Compound & Symmetry & System & experimental value & Theory & Remark & Result \\
\hline
bct Sn & I4/mmm & (101) surface, 7.7 Å film & - & r2SCAN & doubtful & density of states within about 0.2 eV of the Fermi level 0.449 states/eV per atom \\
rubidium metavanadate (RbVO3) & No. 57 & (010) slab, 5.7 Å thick film & bulk RbVO3 (Pbcm): band gap 3.1 eV (powder, 295 K, diffuse reflectance) & HSE06 & - & theoretical band gap 4.64 eV \\
HfTiSe3Te & No. 6 & ultrathin sheet, layer number N = 1 & - & r²SCAN+D3(BJ) & doubtful & work function 5.12 eV \\
CrPd9Ag2 & No. 123 & titanium-on-chromium substitution (TiCr), sublattice concentration 1/4 & - & PBEsol & not the ground state & lattice constant a 3.900 Å; lattice constant c 11.64 Å; mean distance from the doped site to its 12 nearest neighbours 2.711 Å; change in volume per atom 0.268 % \\
K3F2Br & No. 71 & - & - & PBEsol & - & elastic Debye temperature 231.8 K \\
Y3Ag3Ga8 & No. 12 & calcium-on-yttrium substitution (CaY) (17-fold site), sublattice concentration 1/6 & - & AM05 & - & density of states within about 0.4 eV of the Fermi level 0.249 states/eV per atom \\
Co2NiCu & No. 160 & (11-20) slab, 4.9 Å thick film & - & PBEsol & - & magnetic moment 1.03 μB/atom \\
Cr2TiO4 & No. 70 & - & - & PBEsol+DMFT & - & largest lasting moment of a d shell in the paramagnet 3.851 μB; largest instantaneous moment of a d shell 3.917 μB \\